Compound & Space group & Case & Theory & Calculated smallest direct gap [eV] & experiment \\
\hline
rock-salt SrO(001) slab & Fm-3m & thickness t = 15.4 Å & PBE+D4 & 2.701 & bulk SrO (NaCl structure, Fm-3m): smallest direct gap = 5.79 eV (2 K, at X) \\
WS2 & P63/mmc & 2D slab, 4 monolayers & LDA (VWN) & 1.830 & bulk WS2 (P63/mmc): smallest direct gap = 2.0 eV (300 K, A exciton transition energy, exciton binding not added) \\
Ba2BiTaO6 & C2/m & - & HSE06@PBE & 3.648 & Ba2BiTaO6 (R-3): band gap = 3.2 eV (film, 40 nm, optical absorption) \\
diamond cubic Si & Fd-3m & (001) surface, 9.6 Å film, hydrogen-capped & AM05 & 1.246 & bulk Si (diamond, Fd-3m): smallest direct gap = 3.4 eV (approximate) \\
LaYO3 & P21/m & - & vdW-DF-C09 & 4.065 & - \\
In2AlAs3(100) slab & I-4m2 & thickness t = 4.3 Å & DFT (PBE) & 1.552 & - \\
α-Al2O3 & R-3c & (10-11) surface, 7.9 Å film & r²SCAN+D3(BJ) & 4.684 & bulk Al2O3 (sapphire, R-3c): band gap = 8.86 eV (perpendicular orientation) \\
tetragonal AgInSe2(110) slab & - & thickness t = 8.8 Å & hybrid DFT (HSE06) & 1.874 & bulk AgInSe2 (chalcopyrite, I-42d): band gap = 1.24 eV (300 K) \\
GeSi2N4(010) slab & P21/m & thickness t = 4.4 Å & HSE06@PBE & 2.020 & - \\
InGaO2 & R3m & - & r²SCAN+D3(BJ) & 0.540 & - \\
Li3PS2Se2(100) slab & P-421m & thickness t = 6.2 Å & DFT (r2SCAN) & 2.860 & - \\
α-quartz GeO2(0001) slab & - & thickness t = 9.6 Å & hybrid DFT (HSE06) & 5.159 & bulk GeO2 (hexagonal, quartz type, P3121): band gap = 6.6 eV \\
ZrSnS4 & P2/m & 2D slab, 3 monolayers & hybrid DFT (HSE06) & 1.717 & - \\
TiO2(001) slab & Pnma & thickness t = 13.5 Å & rSCAN & 3.085 & bulk TiO2 (anatase, I41/amd): smallest direct gap = 3.5 eV \\
TlGaTe2 & I4/mcm & (100) surface, 8.4 Å film & DFT (PBEsol) & 0.861 & - \\
MgCd3S2Te2(11-20) slab & R3m & thickness t = 10.8 Å & DFT (r2SCAN) & 1.747 & - \\
Zn5S2Se2Te & I-4m2 & - & hybrid DFT (HSE06) & 2.049 & - \\
InGaS3 & Cm & (010) surface, 7.6 Å film & r²SCAN+D3(BJ) & 2.052 & bulk InGaS3 (P61): band gap = 2.73 eV (imaging spectroscopic ellipsometry) \\
Al6P4SbAs(010) slab & Cm & thickness t = 17.9 Å & HSE06@PBE & 1.740 & - \\
Mo3SeS5 & Cm & 2D slab, 1L & HSE06@PBE & 2.272 & - \\
Mg5Se2Te3(100) slab & C2/m & thickness t = 4.6 Å & PBE0@PBE & 3.167 & - \\
wurtzite ZnTe & P63mc & (10-10) surface, 3.7 Å film & GLLB-SC & 3.592 & ZnTe (P63mc): band gap = 2.3 eV (nanostructure, micro-photoluminescence of single nanowires at room temperature) \\
Sr2PH(11-20) slab & P3m1 & thickness t = 6.6 Å & hybrid DFT (HSE06) & 1.618 & - \\
CdI2-type SnSe2 & - & - & HSE03 & 1.389 & smallest direct gap = 1.62 eV (optical measurement) \\
WMoO6 & Pm & 2D slab, 1L & HSE06@PBE & 3.709 & - \\
KF & - & thin (001)-oriented layer, about 14 Å thick, with rubidium in place of the outermost potassium & HSE06@PBE & 6.698 & - \\
BiInSe2Te & R3m & 2D slab, 2 monolayers & HSE06@PBE & 1.596 & - \\
GeSi2(11-20) slab & P3m1 & H-terminated 5.8 Å slab & HSEsol & 2.125 & - \\
Zn2SeTe & R3m & (11-20) surface, 8.3 Å film & PW91 & 1.769 & bulk ZnSe0.5Te0.5 (alloy, F-43m): band gap = 2.3 eV \\
NaCl-type NaBr(110) slab & - & thickness t = 4.3 Å & PBE+D4 & 3.866 & bulk NaBr (Fm-3m): band gap = 7.7 eV (single crystal) \\
gamma-TeO2 & P212121 & (010) surface, 10.2 Å film & HSE06@PBE & 4.250 & bulk TeO2 (alpha-TeO2 (paratellurite), P41212): smallest direct gap = 3.79 eV (powder, diffuse reflectance spectroscopy) \\
ZrO2 & - & thin (101)-oriented layer, about 15 Å thick, with selenium in place of the outermost oxygen & DFT (PBE) & 1.342 & - \\